Calculated properties

Compound  Symmetry  System  Method  Volume [Å³/atom]  measured
SnSb (tin antimonide)  No. 191  at 1.5 gigapascals  r2SCAN  27.4  SnSb (Fm-3m) at ambient pressure: volume 28.79 Å³/atom (diffraction)
wurtzite MgS  P63mc  started as wurtzite  MACE-MPA-0 (machine-learned potential)  23.2  MgS (Fm-3m): volume 17.61 Å³/atom (diffraction)
GaB3Sb4  Amm2  -  rev-vdW-DF2  21.4  -
Rh  Fm-3m  -  PBE  14.2  volume 13.75 Å³/atom (diffraction)
GeInSbTe4  R3m  -  rev-vdW-DF2  31.0  -
InGaAsSb  R3m  -0.75% uniaxial strain along [11-20]  PBEsol  28.3  -
AgCuGa2Se4  No. 82  at 1.5 gigapascals  PBEsol  22.6  -
MgLa6Al  P4/mmm  +3% uniaxial strain along [001]  r2SCAN+D3(BJ)-ATM  32.1  -
SnGeSi2O8  P3  at 8 GPa  r2SCAN  15.6  -
TiV3Co4Si4  Pm  -1.6% uniaxial strain along [100]  PBEsol  11.8  -
Co3SeSn2O  R3m  -  PBEsol  14.6  -
Pb2SeSO6  Pm  +2% biaxial strain in the (010) plane  PBEsol  15.4  -